formula, space group, case, experiment, method, remark, result
CsMnBr3, Pm-3m, -, -, HSE06, -, average electron effective mass 0.27 m0
intermetallic MnPtCu2, "P4/mmm, tetragonal", -, -, PBEsol, -, orbital moment of the most magnetic element 0.011 μB
Li2V2Se3S, P3m1, -, -, PET-OMAD-S (machine-learned potential), -, lowest optical-branch frequency at the BZ center (negative for an imaginary mode) 56.21 cm-1
MnPtPd2, P4/mmm, -, -, PBEsol, -, net magnetic moment μ 1.0 μB/atom
intermetallic TiTaIrNi5, "Pmm2, orthorhombic", under biaxial strain of -1.5% in the (010) plane, -, HSE06, -, electronic DOS in a window of about ±0.2 eV centered on the Fermi energy 0.213 states/eV per atom; E_strain 6.977 meV/atom; mean in-plane stress σ∥ (positive = tensile) -6.399 GPa
In2AsP, "P4/mmm, tetragonal", strained +0.75% in shear between [001] and [110], -, PBEsol, "doubtful: the k-mesh, or the interpolation on it, may be too coarse", E_strain 0.027 meV/atom; τ 0.136 GPa
barium iron platinum oxide (BaFePtO6), "P-31c, trigonal", without spin polarization, -, PBEsol, -, mean atomic volume 14 Å³ per atom
Y2TeS, "R3m, rhombohedral", -, -, r2SCAN, -, longitudinal sound velocity vl (polycrystalline) 5.081 km/s; polycrystalline transverse sound velocity 2.956 km/s; Debye temperature from elastic constants 333.9 K
ZrSe, P63/mmc, -, -, r2SCAN, -, incompressibility 124 GPa
intermetallic MnWCo3, "Cc, monoclinic", -, -, HSE06, -, calculated band gap 0.0 eV
intermetallic LiRhNiGa, "F-43m, cubic", -, -, r2SCAN, without LO-TO splitting, highest-frequency Γ mode without LO–TO splitting 467 cm-1
Mn2Rh3Bi, P-3m1, -, -, vdW-DF-C09, -, electronic DOS in a window of about ±0.2 eV centered on the Fermi energy 0.656 states/eV per atom; spin polarization near the Fermi level 8.52 %; largest atomic spin magnetic moment 3.711 μB
YNiCu, Pmma, "+2% biaxial strain in the (100) plane, other dimensions held", -, SevenNet-0 (machine-learned potential), doubtful: it relaxed to a cell whose proportions differ from the given one's by over 8%, E_strain 6.176 meV/atom; mean in-plane stress σ∥ (positive = tensile) 2.670 GPa
AlB2N2P, P3m1, -, -, r2SCAN, -, cell length a 2.987 Å; cell parameter along the c axis 7.315 Å; density ρ 3.160 g/cc; mean nearest-neighbor separation 1.747 Å
intermetallic IrIn2, "Fddd, orthorhombic", -, -, vdW-DF-cx, -, electronic DOS in a window of about ±0.4 eV centered on the Fermi energy 0.531 states/eV per atom
tungsten silicide (W3Si2), "P4/mbm, tetragonal", under biaxial strain of -1% in the (001) plane, -, r2SCAN+SOC, -, E_strain 3.183 meV/atom; mean in-plane stress σ∥ (positive = tensile) -3.613 GPa
rock-salt YN, Fm-3m, -1% biaxial strain in the (111) plane, unstrained YN (Fm-3m): band gap 1.5 eV, GW (G0W0@r2SCAN), -, calculated band gap 0.7 eV
calcium scandium oxide (Ca2Sc2O5), "P4/mmm, tetragonal", -, -, HSE06, -, calculated band gap 3.8 eV
C18H12N2O2, "C2, monoclinic", at p = 4 GPa, -, rVV10, without LO-TO splitting, highest-frequency Γ mode without LO–TO splitting 3203 cm-1
Mn2Ir3Zn, P4/mmm, -, -, PBEsol, not the ground state, formation energy -0.2 eV/atom
intermetallic Fe2AuPdNi4, "P4/mmm, tetragonal", -, -, EAM (force field), -, arithmetic mean of the Voigt and Reuss shear moduli 47.29 GPa; E_VRH 127.4 GPa; C11 173.4 GPa; C12 122.2 GPa; C13 123.8 GPa; C33 165.1 GPa
indium oxide (In2O3), "C2/m, monoclinic", at p = 8 GPa, In2O3 (R-3c) at ambient pressure: volume 12.61 Å³/atom (diffraction), PBEsol, -, mean atomic volume 12 Å³ per atom
AlAgSiTe2Se2, "P1, triclinic", -, -, r2SCAN, -, formation energy -0.4 eV/atom
intermetallic VRuPd2, "P4/mmm, tetragonal", -, -, HSEsol, -, calculated band gap 0.0 eV
cobalt indium manganese sulfide (Co2In3MnS8), "R-3m, rhombohedral", -, -, r2SCAN, -, mean atomic volume 20 Å³ per atom
magnesium zirconium fluoride (MgZrF6), "P4/mmm, tetragonal", ordered P4/mmm structure with 67% unlike-atom pairs, -, HSE06, -, calculated band gap 6.6 eV
intermetallic LuScNi2Ga4, "Amm2, orthorhombic", -, -, HSE06, -, electronic DOS in a window of about ±0.2 eV centered on the Fermi energy 0.311 states/eV per atom
ZrV2Te4, C2/m, -, -, PET-OMat-S (machine-learned potential), not the ground state; without LO-TO splitting, highest-frequency Γ mode without LO–TO splitting 205 cm-1
palladium silicide (Pd3Si4), "C2/m, monoclinic", under biaxial strain of +2% in the (001) plane, -, r2SCAN, -, electronic DOS in a window of about ±0.2 eV centered on the Fermi energy 0.336 states/eV per atom; mean in-plane stress σ∥ (positive = tensile) 3.268 GPa
Mn2Mg2S3Se, "Cm, monoclinic", -, -, r2SCAN, -, net magnetic moment μ 0.0 μB/atom
HT-PtTiGe, -, under biaxial strain of -2.25% in the (001) plane, -, PBEsol, "doubtful: the average over energy may be far from the value at the Fermi level itself, and can even change the other way", electronic DOS in a window of about ±0.4 eV centered on the Fermi energy 0.444 states/eV per atom
Fe2BiSbO8, Immm, -, -, PBEsol, doubtful: the gap is so narrow that the bands may be crossed or inverted, calculated band gap 0.0 eV